{"compound": "orthorhombic BaMg10Zn2", "space_group": "Fmmm, no. 69", "method": "r2SCAN", "worst-axis resistivity scaling figure of merit ρ0 × λ [×10⁻¹⁶ Ω m²]": 25.9}
{"compound": "NaAu3TiSe4", "space_group": "P-43m", "method": "HSE06", "theoretical band gap [eV]": 1.01}
{"compound": "tetragonal K2CaZr(C2O4)4·8H2O", "space_group": "I-4, no. 82", "method": "r²SCAN+SOC", "valence-band spin splitting [meV]": 0.00, "conduction-band spin splitting Δc [meV]": 0.00}
{"compound": "trigonal Br6CaCsTm", "space_group": "P312, no. 149", "method": "r²SCAN+rVV10 shifted to the HSE06 gap", "remark": "4f levels left out", "direct absorption edge (α = 1 μm⁻¹) [eV]": 6.14, "theoretical absorption onset energy minus bandgap [eV]": 0.05, "direct absorption edge (α = 10 μm⁻¹) [eV]": 6.24, "direct optical absorption coefficient α at λ = 589 nm [per μm]": 0.00, "ideal solar conversion efficiency of a 0.5 micron thick PV cell without phonon-assisted absorption [%]": 0.0}
{"compound": "C6H14N8NiO2", "space_group": "P21/c", "method": "r²SCAN+rVV10", "shortest N–H bond length [Å]": 1.01, "shortest C–H bond length [Å]": 1.09, "shortest O–N bond length [Å]": 1.24, "minimum N–N interatomic distance [Å]": 1.30, "shortest C–N bond length [Å]": 1.32, "shortest Ni–N bond length [Å]": 1.84}
{"compound": "tetragonal CoPt3", "space_group": "P4/mmm, no. 123", "experiment": "Co0.25Pt0.75 (Pm-3m): saturation moment per atom 0.7 μB", "method": "r2SCAN", "magnetization M [μ_B/atom]": 0.77}
{"compound": "orthorhombic Fe5Ti6W", "space_group": "Immm, no. 71", "method": "r2SCAN", "mean Ti Bader volume [Å3]": 10.2, "mean W Bader volume [Å3]": 21.8, "mean Fe Bader volume [Å3]": 16.8}
{"compound": "C37H18Cl12O6P2", "space_group": "R3", "method": "r²SCAN+rVV10", "average volume per atom [A^3/atom]": 13.3}
{"compound": "tetragonal HfIr2SrZr", "space_group": "I-4m2, no. 119", "method": "r2SCAN", "Sr 4d PDOS at EF (states/eV/Sr atom)": 0.53, "Hf 5d PDOS at EF (states/eV/Hf atom)": 0.97, "Zr 4d PDOS at EF (states/eV/Zr atom)": 1.10, "Ir 5d PDOS at EF (states/eV/Ir atom)": 0.21}
{"compound": "ScTi2Zn3", "space_group": "P4/mmm", "method": "r2SCAN", "mean Sc Bader volume [Å3]": 12.0, "mean Ti Bader volume [Å3]": 12.4, "mean Zn Bader volume [Å3]": 20.5}
{"compound": "monoclinic CsHO10P3V", "space_group": "C2/c, no. 15", "method": "r²SCAN+U", "principal EFG component Vzz at the Cs site [×10²¹ V/m²]": 9.84, "asymmetry parameter of the electric field gradient at Cs": 0.18, "magnitude of the Cs quadrupole coupling constant [MHz]": 0.816, "highest Cs NQR frequency [MHz]": 0.174, "principal EFG component Vzz at the V site [×10²¹ V/m²]": -8.60, "asymmetry parameter of the electric field gradient at V": 0.05}
{"compound": "FeIr5", "space_group": "P4/mmm", "method": "r2SCAN", "⟨q_Bader⟩(Fe) [e]": 0.72, "⟨q_Bader⟩(Ir) [e]": -0.14}